Calculated properties

Bi1 In1 S2 in R-3m, +2.4% equibiaxial strain in (0001) / HSEsol / DOS within ~0.2 eV of EF: 0.129 states/eV per atom
Cr2 Nb1 S1 Se5 in Cm, under uniaxial strain of +0.5% in the [010] direction / rev-vdW-DF2 / lattice parameter a: 13.18 Å / lattice parameter b: 3.488 Å / c-axis lattice parameter: 8.234 Å / calculated density: 5.721 g/cm^3 / average nearest-neighbor distance: 2.446 Å / shortest Se nearest-neighbour distance: 2.465 Å
Ba2 La2 O5 in P4/mmm / r²SCAN / formation energy per atom: -3.2 eV per atom
Ni7 Re1 in Fm-3m / r²SCAN / DOS within ~0.2 eV of EF: 1.194 states/eV per atom / spin polarisation of the electronic states near the Fermi level: -24.25 % / maximum spin magnetic moment on a single atom: 0.889 μ_B
Ag1 Al2 Li1 Se4 in I-4 / PBEsol / elastic tensor component C33: 60.98 GPa / elastic tensor component C44: 24.83 GPa / νH: 0.337 / vL (polycrystal): 4.112 km s⁻¹ / transverse acoustic velocity vT in polycrystalline form: 2.041 km s⁻¹ / ΘD (elastic): 238.3 K
Cd2 Pb1 Se1 Te2 in P3m1 / r²SCAN+SOC / volume per atom: 36 A^3/atom
As1 La1 Se1 Sr1 in P21/m / SOGGA11 (remark: doubtful: it includes the strain energy of another functional's geometry) / ΔE vs. R3m order: -1.335 meV/atom
Co1 Fe1 in Pnma / HISS / volume per atom: 12 A^3/atom [experiment: Co1 Fe1 (Pm-3m): volume = 11.66 Å³/atom (diffraction)]
LiYbTe2 in Fd-3m / DSH (remark: 4f levels left out) / calculated electronic band gap: 1.7 eV
Zr2WC2 in P4/mbm / HSE06 / lowest zone-center optical phonon frequency (negative if imaginary): 116.5 cm-1
Ge1 Sr1 Te2 in P4/mmm / PET-OMAD-S (machine-learned potential) / elastic tensor component C44: 9.45 GPa / νH: 0.257 / vL (polycrystal): 3.422 km s⁻¹ / transverse acoustic velocity vT in polycrystalline form: 1.956 km s⁻¹ / ΘD (elastic): 205.0 K
C1 Cr3 N3 Nb1 in P3m1 / PBEsol+DMFT / largest local d moment surviving at long times in the paramagnet: 0.593 μ_B / largest instantaneous d-electron local moment: 2.002 μ_B / m*/m_band: 1.528
Ag6 Cd1 Ge1 in P4/mmm / PBEsol / lowest zone-center optical phonon frequency (negative if imaginary): 71.76 cm-1
zinc arsenide in R-3c / PBEsol / DOS within ~0.2 eV of EF: 0.069 states/eV per atom
ordered InP0.4Sb0.6 in Immm, [100]–[001] shear strain: +1.12% / r²SCAN / calculated electronic band gap: 0.0 eV
Br3 F1 H2 Sc2 in P3m1 / HSE06+D3 / calculated density: 4.205 g/cm^3 / average nearest-neighbor distance: 2.323 Å / lattice parameter a: 3.496 Å / c-axis lattice parameter: 13.09 Å / average distance from the F site to its 6 nearest neighbors: 2.305 Å